{"compound": "Ba₂MgSeO₆", "space_group": "Fm3̄m", "method": "DD-r2SCANH", "calculated band gap [eV]": 3.41}
{"compound": "MgPb₃S₂Se₂", "space_group": "R3m", "method": "HSE", "calculated band gap [eV]": 0.77}
{"compound": "SrMoPO₂", "space_group": "P4/mmm", "system": "at a pressure of 16 GPa", "method": "PBEsol+DMFT", "calculated band gap [eV]": 0.00}
{"compound": "Ni5Al6", "space_group": "Immm", "system": "+2% biaxial strain in the (001) plane", "method": "HSE", "calculated band gap [eV]": 0.00}
{"compound": "RuGaH₆", "space_group": "R3̄", "method": "HSE", "remark": "doubtful: it relaxed to a cell whose proportions differ from the given one's by over 8%", "calculated band gap [eV]": 0.96}
{"compound": "Si₄AsN₃O₂", "space_group": "Cc", "system": "P1-ordered, unlike-pair fraction 31%", "method": "evGW@r2SCAN", "calculated band gap [eV]": 5.25}
{"compound": "C5H3Cl2N", "space_group": "Fmm2", "method": "GW (G0W0 from r2SCAN)", "calculated band gap [eV]": 6.40}
{"compound": "Ca₃SrNb₂O₉", "space_group": "P3̄m1", "method": "HSE", "calculated band gap [eV]": 4.45}
{"compound": "Sc₂S₃", "space_group": "Fddd", "system": "at a pressure of 1.5 GPa", "method": "HSE", "calculated band gap [eV]": 1.91, "experiment": "Sc2S3 (Fddd) at ambient pressure: band gap = 2.53 eV (powder, diffuse reflection spectroscopy)"}
{"compound": "AuBiO2", "space_group": "P21/m", "method": "DD-r2SCANH", "calculated band gap [eV]": 2.01}
{"compound": "GaAl₇P₂As₆", "space_group": "Pm", "method": "HSE", "calculated band gap [eV]": 2.09}
{"compound": "C₁₂H₈O₄S₄", "space_group": "C222₁", "system": "biaxially strained by -1.2% in the (001) plane", "method": "sX-LDA", "calculated band gap [eV]": 1.93}